Within HSE06, BeCuGaS3 [Cm, monoclinic] (on the lattice of BeCuGaSe3) (remark: without LO-TO splitting) is found to have a highest zone-center phonon of 484 cm-1.
Within PBEsol, GeSi [Pnnm, orthorhombic] (remark: without LO-TO splitting) is found to have a highest zone-center phonon of 472 cm-1. Experimentally, Si0.5Ge0.5 (diamond-type random alloy, Fd-3m) has a highest zone-centre phonon of 490 cm⁻¹ (film, 300 K, Raman scattering).
AlFe2Sc2 [Immm, orthorhombic] was studied in r²SCAN (remark: doubtful; without LO-TO splitting), where its highest zone-center phonon equals 360 cm-1.
Ag2I5Rb3 [Immm, orthorhombic] was studied in PBEsol (remark: without LO-TO splitting), where its highest zone-center phonon equals 133 cm-1.
Within HSE06, AuNTi3 [Pm-3m, cubic] (+2% biaxial strain in the (001) plane) (remark: without LO-TO splitting) is found to have a highest zone-center phonon of 705 cm-1.
Within r²SCAN, Ga2AlN2Sb [Cm] (remark: without LO-TO splitting) is found to have a highest zone-center phonon of 724 cm-1.
Within rVV10, SSe3Sn2 [C2/m, monoclinic] (remark: without LO-TO splitting) is found to have a highest zone-center phonon of 268 cm-1.
KLu2NbO6 [C2/m, monoclinic] was studied in MACE-MPA-0 (machine-learned potential) (remark: without LO-TO splitting), where its highest zone-center phonon equals 761 cm-1.